chalcopyrite AgAlSe2 in I-42d, +0.5% biaxial strain in the (001) plane by HSE -> calculated minimum direct band gap 2.318 eV, total energy per atom referenced to zero strain 0.197 meV/atom, average in-plane normal stress (+ tensile, − compressive) 0.270 GPa; vs experiment: unstrained AgAlSe2 (I-42d): band gap = 2.5 eV
rhombohedral BeCd4S5 in R3m by r²SCAN -> calculated minimum direct band gap 1.761 eV